Formula & Space group & Functional & Magnetization M [Bohr magnetons per atom] & observed \\
\hline
tetragonal Ca$_{5}$Sn$_{2}$As & I4/mcm & r2SCAN meta-GGA & 0.00 & - \\
orthorhombic Ba$_{3}$Ni & Cmmm & r²SCAN+rVV10 & 0.00 & - \\
monoclinic Y$_{2}$NiRhO$_{6}$ & C2/m & r²SCAN+U & 0.00 & - \\
Ca3Ni6Si2 & Im-3m & r2SCAN meta-GGA & 0.00 & - \\
RbPu2O6 & P-1 & r2SCAN meta-GGA & 0.56 & - \\
monoclinic U$_{2}$ZrS$_{6}$ & C2/m & r²SCAN+rVV10 & 0.44 & - \\
triclinic In$_{2}$CrSnBr$_{6}$ & P$\bar{1}$ & r²SCAN+U+rVV10 & 0.40 & - \\
orthorhombic Mn$_{2}$ZnGa & Pmmn & r2SCAN meta-GGA & 0.00 & - \\
orthorhombic Ba$_{3}$LaO$_{4}$ & Pmn2$_{1}$ & r2SCAN meta-GGA & 0.00 & - \\
orthorhombic La$_{12}$MgSi$_{5}$ & Immm & r2SCAN meta-GGA & 0.00 & - \\
Ra2AmTaO6 & R-3 & r2SCAN meta-GGA & 0.60 & - \\
Y4C2P & Cmcm & r2SCAN meta-GGA & 0.00 & - \\
monoclinic Ba$_{2}$HgPuS$_{5}$ & Cc & r²SCAN+rVV10 & 0.44 & - \\
monoclinic CsK$_{2}$Np$_{2}$O$_{7}$ & P2$_{1}$/m & r2SCAN meta-GGA & 0.00 & - \\
tetragonal Ca$_{5}$Si$_{2}$Sb & I4/mcm & r2SCAN meta-GGA & 0.00 & - \\
triclinic KH$_{2}$F$_{4}$ & P$\bar{1}$ & r²SCAN+rVV10 & 0.00 & - \\
Sr6PtP2N & P21/c & r²SCAN+rVV10 & 0.00 & - \\
La6IrI10 & P-1 & r²SCAN+rVV10 & 0.00 & - \\
Na2FeO3 & C2/m & r²SCAN+U & 0.00 & - \\
hexagonal FrUS$_{2}$ & P6$_{3}$/mmc & r²SCAN+rVV10 & 0.75 & - \\
orthorhombic La$_{4}$ZnN$_{2}$ & Cmcm & r2SCAN meta-GGA & 0.00 & - \\
Rb4RuO5 & C2 & r2SCAN meta-GGA & 0.00 & - \\
tetragonal BaLa$_{2}$ & I4/mmm & r2SCAN meta-GGA & 0.00 & - \\
orthorhombic Sr$_{4}$AsS$_{2}$ & Cmcm & r²SCAN+rVV10 & 0.00 & - \\
RbK2U2S7 & Cmcm & r²SCAN+rVV10 & 0.08 & - \\
tetragonal MnNi$_{2}$Pt$_{9}$ & P4/mmm & r2SCAN meta-GGA & 0.68 & - \\
orthorhombic Ba$_{4}$NBr$_{3}$ & Pmn2$_{1}$ & r²SCAN+rVV10 & 0.00 & - \\
double perovskite MoFeCa2O6 & - & r²SCAN+U & 0.40 & saturation moment per atom 0.37 μB (monoclinic double perovskite, ceramic, SQUID magnetometry) \\
orthorhombic Sr$_{6}$Au$_{2}$Ga & Fmmm & r²SCAN+rVV10 & 0.00 & - \\
monoclinic Ba$_{4}$AgSbI$_{2}$ & P2/m & r²SCAN+rVV10 & 0.00 & - \\
orthorhombic BaSr$_{2}$Ga$_{2}$ & Cmc2$_{1}$ & r²SCAN+rVV10 & 0.00 & - \\
rhombohedral Ce$_{2}$GeBr$_{2}$ & R$\bar{3}$m & r²SCAN+rVV10 & 0.00 & - \\